LaRuZn (space group P-62m, no. 189) / DFT-PBEsol / average volume per atom 19.4 A^3/atom
Fe2Pt (space group P-3m1, no. 164), at p = 5 GPa / MEAM (force field) / average volume per atom 12.4 A^3/atom
2H-InAs, +2% [0001] uniaxial strain / GFN1-xTB (tight binding) / average volume per atom 28.3 A^3/atom; vs experiment: unstrained InAs (F-43m): volume = 27.79 Å³/atom (diffraction)
CoAl2 (space group Fm-3m, no. 225) / DFT-HSE06 / average volume per atom 14.5 A^3/atom
wurtzite GeC, under biaxial strain of -2.25% in the (0001) plane / DFT-PBEsol / average volume per atom 11.4 A^3/atom
Hf3MoN3 (space group R3m, no. 160), at p = 6 GPa / DFT-r2SCAN / average volume per atom 12.4 A^3/atom
CClF3 (space group Cmc2_1, no. 36), at p = 6 GPa / HSE06+D3 / average volume per atom 12.3 A^3/atom
Ta2Nb5 (space group I4/mmm, no. 139) / DFT-PBEsol / average volume per atom 17.5 A^3/atom
NaIn3As2S2 (space group P-4m2) / PET-MAD-S 1.6 (machine-learned potential) / average volume per atom 27.7 A^3/atom
NiAs-type BeTe (space group P63/mmc), at 20 GPa / DFT-PBEsol / average volume per atom 15.6 A^3/atom
ScPd8 (space group I4/mmm, no. 139) / DFT-HSE06 / average volume per atom 15.3 A^3/atom
BaSnZr2O6 (space group Amm2, no. 38) / DFT-PBEsol / average volume per atom 14.5 A^3/atom
C7H3ClN2O2 (space group P-1, no. 2) / r2SCAN+D3(BJ)-ATM / average volume per atom 12.3 A^3/atom; vs experiment: volume = 12.91 Å³/atom (294 K, diffraction)
SrSnO3 (space group Imma, no. 74) / DFT-HSE06 / average volume per atom 13.2 A^3/atom; vs experiment: SrSnO3 (Pnma): volume = 13.13 Å³/atom (diffraction)
Ta2SiC (space group P6_3/mmc, no. 194) / DFT-r2SCAN / average volume per atom 13.8 A^3/atom
PdPtSi (space group P4/nmm) / DFT-PBEsol / average volume per atom 15.2 A^3/atom
Cu4Al (space group P2_13, no. 198), under biaxial strain of +2% in the (001) plane / DFT-PBEsol / average volume per atom 12.3 A^3/atom
MgSc2Te4 (space group Ama2, no. 40) / MACE-MPA-0 (machine-learned potential) / average volume per atom 38.7 A^3/atom
Mo4Ru5Al (space group P4/mmm, no. 123) / DFT-r2SCAN / average volume per atom 14.4 A^3/atom
InAl4N2As3 (space group R3m) / PET-OMat-S (machine-learned potential) / average volume per atom 18.9 A^3/atom
CaAgSb (space group Pnma, no. 62), under biaxial strain of +0.5% in the (001) plane / PET-OMAD-S (machine-learned potential) / average volume per atom 24.1 A^3/atom; vs experiment: unstrained CaAgSb (Pnma): volume = 24.75 Å³/atom (diffraction)
MoCr2C (space group Cmcm, no. 63) / PET-OMat-S (machine-learned potential) / average volume per atom 10.6 A^3/atom
alpha-CO (space group P2_13, no. 198) / PET-OMAD-S+D3(BJ) (machine-learned potential) / average volume per atom 21.2 A^3/atom
BaHOI (space group P63mc) / LAK / average volume per atom 27.1 A^3/atom
C4H6N2Te2Ge (space group Pmmn), at 1 GPa / r2SCAN+D3(BJ) / average volume per atom 14.8 A^3/atom
Cd5HgS4Se2 (space group P3m1, no. 156) / SCAN+rVV10 / average volume per atom 26.2 A^3/atom
Ni4In3Sn2Sb (space group P3m1, no. 156) / DFT-r2SCAN / average volume per atom 18.6 A^3/atom
Ir3CuAl4 (space group P2/m) / DFT-r2SCAN / average volume per atom 13.6 A^3/atom
MgHgZn2TeSe3 (space group Cc, no. 9) / DFT-PBEsol / average volume per atom 26.2 A^3/atom
W2Co2NiRh (space group C2, no. 5), under biaxial strain of -0.8% in the (001) plane / DFT-HSE06 / average volume per atom 12.4 A^3/atom
Ga3AlPAs3 (space group Pmm2, no. 25) / DFT-PBEsol / average volume per atom 22.1 A^3/atom
Ru4CoIr7 (space group C2, no. 5), -3.6% [010] uniaxial strain / DFT-r2SCAN / average volume per atom 13.4 A^3/atom